Calculated properties

Calculations on B substituting for Ge in Ge2As2Te5 (space group P-3m1) (1 in 8) with optB88-vdW (remark: doubtful: the moment doesn't fit the electron count, so bands are partly filled on this k-mesh) yield a net spin moment of the cell of 0.692 μB and a largest spin moment on one atom of 0.126 μB. Calculations on a lead substitutional on molybdenum (next to 4 Mo and 4 Ta) in Mo5Ta (space group Cmmm) (10% Pb doping) with PBE yield a density of states within about 0.4 eV of the Fermi level of 0.651 states/eV per atom. Calculations on the (11-20) surface of Pb2SSe (space group R-3m) (4.2 Å film) with PBE (remark: doubtful: it includes the strain energy of another functional's geometry) yield a surface energy of 0.2 J/m². With PBEsol, we obtain for an aluminum substitutional on cobalt in NiCoSi2 (space group Pmmm) (-3.6% biaxial strain in the (100) plane, 1/8 doping) a lattice constant a of 2.673 Å, a lattice constant b of 3.075 Å, a lattice constant c of 5.345 Å, a mean distance from the doped site to its 14 nearest neighbours of 2.643 Å and a change in volume per atom of 3.574 %. Calculations on a (0001)-oriented surface of rhombohedral Sb (7.4 Å thick) with PBE (remark: doubtful: it includes the strain energy of another functional's geometry) yield a surface energy of 0.1 J/m². Calculations on AlSb with PBE+D3(BJ) yield a volume of 29 Å³ per atom. Experiment gives it a volume of 28.86 Å³/atom (diffraction). Calculations on a zirconium substitutional on gadolinium in YGdSb2 (space group R-3m) (1 in every 7 substituted) with PET-OMat-S (machine-learned potential) yield a substitution energy of 1.2 eV. Calculations on a zirconium substitutional on tungsten (site 2 of 3) in ordered W0.75Mo0.25B2 (space group P3m1) (16.7% Zr doping) with TPSS (remark: doubtful: the average over energy may be far from the value at the Fermi level itself, and can even change the other way) yield a density of states within about 0.4 eV of the Fermi level of 0.263 states/eV per atom. With PW91, we obtain for a neutral Mg vacancy in Li11Mg (space group P-6m2) (48-atom cell) a density of states within about 0.4 eV of the Fermi level of 0.462 states/eV per atom. With PET-OMAD-S (machine-learned potential), we obtain for NbW3Ti2C6 (space group C2/m) a formation energy of -0.4 eV per atom. With PBEsol, we obtain for O substituting for N in a sheet of BN (1 in 16) a net spin moment of the cell of 1 μB and a largest spin moment on one atom of 0.073 μB. Calculations on the (10-10) surface of CdZrN2 (space group R-3m) (5.7 Å film) with PET-MAD-S 1.6 (machine-learned potential) yield a surface energy of 2.1 J/m². Calculations on a zirconium substitutional on yttrium in rock-salt YN (space group Fm-3m) (25% Zr doping) with r²SCAN (remark: doubtful) yield a net spin moment of the cell of 0.184 μB and a largest spin moment on one atom of 0.084 μB. Calculations on As substituting for S in WSSe (space group P-3m1) (under +1.5% of biaxial strain in the (0001) plane (on the ordered crystal's own axes), 1 in 8) with PBE+D3(BJ) yield a substitution energy of 2.0 eV. Calculations on Sc2SeTe2 (space group R3m) with PET-OMAD-S+D3(BJ) (machine-learned potential) yield a volume of 25 Å³ per atom. With PBEsol, we obtain for AlYO3 (space group R-3c) a calculated smallest direct gap of 5.027 eV. With PBE, we obtain for a (100)-oriented surface of CdSb2 (space group Pna21) (5.7 Å thick) a calculated band gap of 1.1 eV. With PBEsol, we obtain for a (010)-oriented surface of ordered In0.5Al0.5N (space group Pmc21) (17.3 Å thick) an electron affinity of 4.2 eV. With PBE, we obtain for a free-standing 2D crystal of Ni2CuI6 (space group C2/m) (2 layers thick) (remark: not the ground state) a net magnetic moment of 0.4 μB per atom. Calculations on a free-standing 2D crystal of CdCl2 (space group R-3m) (1L) with LDA yield a calculated band gap of 3.7 eV. Experiment gives bulk CdCl2 (R-3m) a band gap of 6.4 eV (single crystal, near-normal-incidence reflectance). With HSE06, we obtain for Si-XII a calculated smallest direct gap of 1.210 eV. As measured, Si (phase not stated) has a smallest direct gap of 3.4 eV (4 K). Calculations on a (11-20)-oriented surface of ZrSiC2 (space group R3m) (4.9 Å thick) with PBEsol yield a work function of 3.6 eV. Calculations on neutral nickel on the copper site in Al5CuNi (space group R3m) (supercell of 28 atoms) with PBE yield a density of states within about 0.4 eV of the Fermi level of 0.401 states/eV per atom. With PBE+D3(BJ), we obtain for Sn3NbS6Se2 (space group P-3m1) a lattice constant a of 3.628 Å and a lattice constant c of 23.36 Å. With LDA, we obtain for Nb (space group Im-3m) a density of states within about 0.2 eV of the Fermi level of 1.531 states/eV per atom and a mean Fermi velocity of 5.565 10⁵ m/s. Calculations on LaYCl6 (space group P-6) with PET-OMAD-S+D3(BJ) (machine-learned potential) yield a volume of 24 Å³ per atom. Calculations on a neutral lithium vacancy defect (site 1 of 2) in Li4GeO4 (space group Cmcm) (supercell of 36 atoms) with PBEsol yield a net spin moment of the cell of 1 μB and a largest spin moment on one atom of 0.128 μB. Calculations on a (11-20)-oriented surface of ordered In0.75Al0.25N (space group P3m1) (3.4 Å thick) with HSE06@PBE yield an electron affinity of 4.0 eV. Calculations on Pt7Ir (space group Cmmm) with PBE yield a density of states within about 0.4 eV of the Fermi level of 1.464 states/eV per atom. Calculations on a (110)-oriented surface of AlRu2Ti (space group P4/mmm) (8.5 Å thick) with PBEsol yield a mean distance to the nearest neighbour of 2.560 Å, a distance between the film's outermost nuclei of 6.408 Å and a shortest distance between two atoms of 2.531 Å. Calculations on a neutral aluminum vacancy defect (4-fold site) in Al2Ga2GeO8 (space group Cm) (26-atom cell, μi = μi(pure element)) with revPBE (remark: doubtful: it includes the strain energy of another functional's geometry) yield a formation energy of 11.5 eV. With WC, we obtain for the (001) surface of rock-salt VC (space group Fm-3m) (10.3 Å film) a density of states within about 0.2 eV of the Fermi level of 0.575 states/eV per atom.